First-principles data

HSE06 run on NiInSn (space group Ima2), on the lattice of AgInSn finished: density of states within about 0.2 eV of the Fermi energy = 0.496 states/eV per atom
r2SCAN run on AgBS₂ (space group C2/c) finished: static k value = 8.7
PET-OMat-S (machine-learned potential) run on IrNaS₂ (space group P3m1) (remark: doubtful: the cell is unstable against strain in DFT) finished: elastic stiffness constant C11 = 148.9 GPa, elastic stiffness constant C12 = 52.46 GPa, elastic stiffness constant C13 = 40.66 GPa, elastic stiffness constant C33 = 93.86 GPa, elastic stiffness constant C44 = -10.12 GPa
BLYP run on K₃O₉PTa₂ (space group P3̄m1) finished: calculated E_gap = 2.40 eV
LDA run on P₅Ti₄ (space group I4/m) finished: atomic volume = 15.6 A^3/atom
r2SCAN+D4+SOC run on BaLu2ZnSe5 (space group I4/mcm) (remark: doubtful: it includes the strain energy of another functional's geometry) finished: formation energy = -1.78 eV/atom
r2SCAN run on CGaTi₂ (space group R3̄m) finished: a-axis lattice constant = 3.068 Å, c-axis lattice parameter = 20.01 Å, calculated density = 5.421 g/cc, mean nearest-neighbour distance = 2.286 Å
PBEsol run on Lu₃MgY₂ (space group P4/mmm), using the MgLa₃Y₂ cell parameters finished: mean nearest-neighbour distance = 3.493 Å, Lu-site bond length averaged over the 12 nearest neighbours = 3.565 Å
r2SCAN run on Al₃CuGa₂Y₃ (space group P6̄2m) finished: basal-plane ρ_e-ph at 300 K = 40.35 μΩ·cm, phonon contribution to the c-axis resistivity at 300 K = 54.34 μΩ·cm, EPC constant λ = 0.448, electronic mean free path ℓ at 300 K = 4.912 nm
r2SCAN run on NbSi₆TiW (space group P2) finished: EPC constant λ = 0.419, electronic mean free path ℓ at 300 K = 7.476 nm
DSH run on GeO₈Si₂Ti (space group Immm), +1.6% (001) biaxial strain finished: calculated E_gap = 4.93 eV
r2SCAN run on Al₂InN₄Sc (space group C2/m), -0.8% (100) biaxial strain finished: lowest optical phonon frequency at Γ (imaginary shown as negative) = 172.0 1/cm, κ_l,avg (300 K) = 15.06 W/(m K), direction-averaged lattice contribution to the thermal conductivity at 300 K with every element isotopically pure = 15.07 W/(m K)
PBEsol run on CuHfNi₄ (space group F4̄3m), using the TaNi₄Cu cell parameters finished: electron-phonon resistivity at 300 K = 13.0 μΩ·cm
LDA run on Ag₃GeS₄ (space group I4̄2m) finished: atomic volume = 21.0 A^3/atom
PBEsol run on fluorite-type Al₂Pt (space group Fm3̄m) finished: formation energy = -0.87 eV/atom; vs experimental value: formation enthalpy = -252 kJ/mol (quoted from the de Boer and Pretorius compilations)
PET-OMAD-S (machine-learned potential) run on PtTi₂ (space group I4/mmm) finished: atomic volume = 15.4 A^3/atom